First-principles data

formula  space group  case  theory  remark  result  measured
In3Te(110)  P4/mmm  t_film = 13.9 Å  DFT-r2SCAN  -  average nearest-neighbor distance 3.252 Å; extent of the slab's atomic coordinates along the surface normal 11.53 Å; closest atom–atom distance 3.198 Å  -
TiFe2Si  Fm-3m  -  DFT-HSE06  -  computed band gap 1.9 eV  TiFe2Si (full Heusler L2_1, Fm-3m): band gap = 0.4 eV (film, 300 K, optical absorption)
Ga3Al2P2Sb3(010)  Cm  t_film = 6.2 Å  DFT-r2SCAN  -  average nearest-neighbor distance 2.437 Å; extent of the slab's atomic coordinates along the surface normal 4.871 Å; closest atom–atom distance 2.319 Å  -
Mg6AuBi2(10-10)  P-62m  t_film = 19.8 Å  r²SCAN+SOC  -  density of electronic states g(E) within roughly 0.2 eV on either side of the Fermi level 0.171 states/eV per atom  -
CePdSb2  P4/nmm  V(Pd)[0] center, 32-atom supercell, elemental reference states  DFT-PBEsol  -  E_f 1.0 eV  -
InAl2BN4  P-42m  Li(i)[0] center, 64-atom supercell, elemental reference states  r²SCAN+D4  -  E_f 1.2 eV  -
CaCdI4  C2/m  neutral O interstitial, 36-atom cell  vdW-DF3-opt2  -  computed largest E_g near the Fermi energy 2.042 eV; computed electronic gap between occupied and empty levels 2.042 eV  -
pyrite-type GeN2(001)  Pa-3  t_film = 9.4 Å  N12  -  computed band gap 1.3 eV  -
Sr4SnO6  R-3c  Bi(Sn) center, site fraction 1/4  HLE17  -  net spin magnetisation per cell 0.999 μB; largest local spin magnetic moment μ_spin 0.131 μB  -
Tl2Pb2Se3(110)  C2/m  t_film = 8.2 Å  HISS  -  computed band gap 2.0 eV  -
Ba2BiNbO6  C2/m  -  MACE-MPA-0 (machine-learned potential)  -  average volume per atom 16 Å³ per atom  -
Ge2SbAsF10  P1  -  DFT (LDA)  doubtful: it includes the strain energy of another functional's geometry  energy relative to the composition-weighted average of GeSbF5 and GeAsF5 in their P1 forms 1.172 meV/atom  -